## Nb$_{2}$SSe$_{3}$ (P3m1)
GFN1-xTB (tight binding) results
lowest zone-centre optic mode frequency (negative when imaginary): -38.25 cm-1

## Sr2IrNiO6 (I4/m)
DFT-LDA results
largest atomic spin magnetic moment: 0.001 μ_B

## CuFeHf$_{2}$O$_{6}$ (R3)
DFT (PBE) results
mean atomic volume: 12.0 Å3/atom

## rocksalt ScN (Fm$\bar{3}$m), 10 GPa
r2SCAN meta-GGA results
lattice constant a: 4.446 angstrom
ρ: 4.457 g/cm3
nearest-neighbor distance averaged over all atoms: 2.223 angstrom
d$_{min}$(N–first shell): 2.223 angstrom
maximum distance from N to its first-shell neighbors: 2.223 angstrom
volume change: -4.220 %
observed: ScN (NaCl type, Fm-3m) at ambient pressure: a = 4.505 Å; ScN (cubic, Fm-3m) at ambient pressure: density 4.21 g/cm³ (theoretical (fully dense) density)

## cubic perovskite PbSnO$_{3}$, 9 GPa
DFT (PBEsol) results
mean atomic volume: 12.9 Å3/atom
observed: PbSnO3 (Fd-3m) at ambient pressure: volume 15.39 Å³/atom (diffraction)

## EuPdCdHg (F-43m)
DFT (PBEsol) results
net spin moment: 1.73 μB per atom

## CdZnTe$_{2}$ (P3m1)
DFT (PBE) results
lattice constant a: 4.509 angstrom
lattice parameter c: 7.458 angstrom
ρ: 5.475 g/cm3
nearest-neighbor distance averaged over all atoms: 2.729 angstrom

## NbC (P$\bar{6}$m2)
MACE-MPA-0 (machine-learned potential) results
G$_{H}$: 81.55 GPa
VRH Young's modulus: 226.4 GPa
elastic stiffness coefficient c$_{11}$: 469.3 GPa
elastic stiffness coefficient c$_{12}$: 271.8 GPa
elastic stiffness coefficient c$_{13}$: 247.4 GPa
elastic stiffness coefficient c$_{33}$: 583.7 GPa
observed: NbC (Fm-3m): shear modulus 167 GPa (average shear modulus), Young's modulus 580 GPa

## Sn$_{3}$SiC$_{4}$ (P$\bar{4}$3m)
DFT-LDA results
lowest zone-centre optic mode frequency (negative when imaginary): 142.3 cm-1
orientationally averaged electronic relative permittivity ε$_{r}$,∞: 8.998
orientationally averaged refractive index in the long-wavelength limit: 3.000
refractive index difference n$_{e}$ − n$_{o}$: 0.000

## GePb$_{4}$C$_{5}$ (R3m)
DFT-LDA results
mean atomic volume: 17.6 Å3/atom

## Hf3TiNb2N6 (P-3m1)
DFT (PBEsol) results
ΔE$_{f}$: -1.73 eV atom⁻¹

## spinel AlV$_{2}$O$_{4}$ (Fd$\bar{3}$m), starting space group Imma
WC results
remark: not the ground state; doubtful: it includes the strain energy of another functional's geometry
energy difference ΔE with respect to the Fd$\bar{3}$m phase: -0.04 meV atom⁻¹